Simulation summary

Formula, Symmetry, System, Theory, Remark, Result, measured
GaAl2P2As, No. 44, -, PBE, doubtful, electron effective mass m* 0.35 mₑ, -
ordered Al0.5Ga0.5VSe4, No. 5, "biaxially strained by +1.5% in the (001) plane, cell otherwise fixed", CHGNet 0.3.0 (machine-learned potential), -, energy relative to the unstrained structure 0.788 meV per atom; average in-plane stress (σxx + σyy)/2 (tensile > 0) 0.270 GPa, -
TiSe2, -, two-dimensional crystal, GFN1-xTB (tight binding), -, lowest optical phonon frequency at Γ (imaginary shown as negative) 143.4 cm^-1, -
beta-NaS, No. 194, +1.5% (11-20) biaxial strain, PBEsol, doubtful, hole effective mass (harmonic mean over directions) 0.897 mₑ, -
AgAu3Se2, No. 166, -, PET-MAD-S 1.6 (machine-learned potential), without LO-TO splitting, highest phonon wavenumber at q = 0 (without LO–TO splitting) 148 cm^-1, -
L12 Pt3Fe, No. 221, -, r2SCAN, -, volume 14.7 A^3/atom, volume = 14.42 Å³/atom (diffraction)
LaLuO3, No. 167, at 16 gigapascals, PBEsol, -, unit-cell parameter a 5.818 Å; c-axis length 13.53 Å; density 9.093 g/cm³; mean NN distance 2.151 Å; minimum first-shell coordination distance d_min of La 2.268 Å; d_max from La to its first coordination shell 2.268 Å, -
TiFeTe4, No. 10, -, rVV10, -, minimum first-shell coordination distance d_min of Fe 2.648 Å; d_max from Fe to its first coordination shell 2.708 Å, -